Simulation summary

Calculations on tetragonal GeSi$_{2}$N$_{4}$ [I-42d] with HSE06@PBE yield a calculated lowest direct band-gap energy E$_{dir}$ of 4.737 eV.
Calculations on tetragonal Pb$_{2}$AlTaO$_{6}$ (lead aluminum tantalum oxide) [P4/mmm] (biaxial ε$_{∥}$ = +1%, (001) plane) with HSE06@PBE yield a calculated lowest direct band-gap energy E$_{dir}$ of 2.927 eV.
In the lab, AlSb (F-43m) at ambient pressure shows a smallest direct gap of 2.22 eV (300 K, optical). Calculations on wurtzite aluminium antimonide [P6$_{3}$mc] (under 0.5 GPa) with HSE06+D3(BJ) yield a calculated lowest direct band-gap energy E$_{dir}$ of 1.645 eV.
With GW (G0W0 from PBE), we obtain for tetragonal ZrOS [P4/nmm] (-1% biaxial strain in the (001) plane) a calculated lowest direct band-gap energy E$_{dir}$ of 1.712 eV.
With hybrid DFT (HSE06), we obtain for WSe3 [P4/ncc] a calculated lowest direct band-gap energy E$_{dir}$ of 0.750 eV.
In the lab, unstrained HgBr2 (Cmc21) shows a band gap of 3.6 eV (diffuse reflectance). Calculations on tetragonal mercury dibromide (HgBr$_{2}$) [P4$_{2}$/nmc] (biaxial ε$_{∥}$ = -1%, (001) plane) with rev-vdW-DF2 yield a calculated lowest direct band-gap energy E$_{dir}$ of 1.160 eV.
Calculations on trigonal Cd$_{2}$MgS$_{2}$Se [P3m1] with PBE0 yield a calculated lowest direct band-gap energy E$_{dir}$ of 3.254 eV.
Calculations on orthorhombic LiInSn$_{2}$O$_{6}$ (lithium indium tin oxide) [Pmm2] (biaxial ε$_{∥}$ = -1.5%, (001) plane) with DFT (PBE) yield a calculated lowest direct band-gap energy E$_{dir}$ of 1.121 eV.
Calculations on monoclinic WGeSiS$_{6}$ [P2] with HSE06@PBE yield a calculated lowest direct band-gap energy E$_{dir}$ of 0.890 eV.
With DFT-LDA, we obtain for orthorhombic ScB$_{2}$N$_{3}$ [Cmcm] a calculated lowest direct band-gap energy E$_{dir}$ of 1.892 eV.
With GW (G0W0 from PBEsol), we obtain for NbS2Cl2 [C2/m] (-3.6% uniaxial strain along [001]) a calculated lowest direct band-gap energy E$_{dir}$ of 2.379 eV.
With DFT (r2SCAN), we obtain for tetragonal Mg$_{2}$Na$_{2}$CS [P4mm] (biaxial ε$_{∥}$ = +0.75%, (001) plane) a calculated lowest direct band-gap energy E$_{dir}$ of 1.323 eV.
Calculations on monoclinic Ge$_{2}$BiSb$_{3}$Te$_{8}$ [Cm] (-2.4% axial strain in the [100] direction) with AM05 (remark: doubtful: the gap is so narrow that the bands may be crossed or inverted) yield a calculated lowest direct band-gap energy E$_{dir}$ of 0.119 eV.
Calculations on a sheet of BiInSe3 with DFT (PBEsol) yield a calculated lowest direct band-gap energy E$_{dir}$ of 0.631 eV.
With PBE+D3(BJ), we obtain for monoclinic ordered Hf$_{0.75}$Ti$_{0.25}$S$_{2}$ [P2/m] (biaxial ε$_{∥}$ = +0.75%, (001) plane) a calculated lowest direct band-gap energy E$_{dir}$ of 0.352 eV.
Calculations on rhombohedral AgCu$_{3}$O$_{2}$ (silver copper oxide) [R-3m] with GW (G0W0 from PBE) yield a calculated lowest direct band-gap energy E$_{dir}$ of 1.478 eV.
Calculations on monoclinic Zr$_{3}$Si$_{3}$N$_{8}$ [C2] (under 12 GPa) with HSE06@PBE yield a calculated lowest direct band-gap energy E$_{dir}$ of 2.796 eV.
With DFT (PBEsol), we obtain for trigonal lead metaantimonate (PbSb$_{2}$O$_{6}$) [P-31m] (under 4.5 GPa) a calculated lowest direct band-gap energy E$_{dir}$ of 2.296 eV.
In experiments on Nb2O5 (orthorhombic, Pbam), the band gap is 3.5 eV. With DFT-LDA, we obtain for Nb2O5 [I4/mmm] a calculated lowest direct band-gap energy E$_{dir}$ of 0.955 eV.
With PBEsol0, we obtain for rhombohedral Li$_{2}$VNbO$_{6}$ (lithium vanadium niobium oxide) [R3] a calculated lowest direct band-gap energy E$_{dir}$ of 4.877 eV.
With GW (G0W0 from LDA), we obtain for trigonal AlBN$_{2}$ [P3m1] (biaxial ε$_{∥}$ = +3%, (0001) plane) a calculated lowest direct band-gap energy E$_{dir}$ of 6.167 eV.
In experiments on unstrained SnGa4Se7 (monoclinic, Pc), the band gap is 2.55 eV (single crystal). With DFT (PBEsol), we obtain for monoclinic SnGa$_{4}$Se$_{7}$ (tin gallium selenide) [Pc] (-0.5% axial strain in the [001] direction) a calculated lowest direct band-gap energy E$_{dir}$ of 1.705 eV.
In the lab, unstrained CaTiO3 (orthorhombic perovskite, Pnma) shows a smallest direct gap of 3.5 eV (Gamma-Gamma, approximate). Calculations on tetragonal calcium titanium trioxide (CaTiO$_{3}$) [P4mm] (same cell size and shape as PbTiO$_{3}$) with GW (G0W0 from PBE) yield a calculated lowest direct band-gap energy E$_{dir}$ of 4.736 eV.
Experiment gives ZrO2 (tetragonal, P42/nmc) a smallest direct gap of 5.87 eV (film, nanostructure, 5 nm layers in Al2O3 nanolaminate, Al2O3 absorption subtracted, optical transmission and reflection). Calculations on t-zirconium(IV) oxide (uniaxially strained by -2.25% along [110], zero transverse strain) with GW (G0W0 from PBE) yield a calculated lowest direct band-gap energy E$_{dir}$ of 5.635 eV.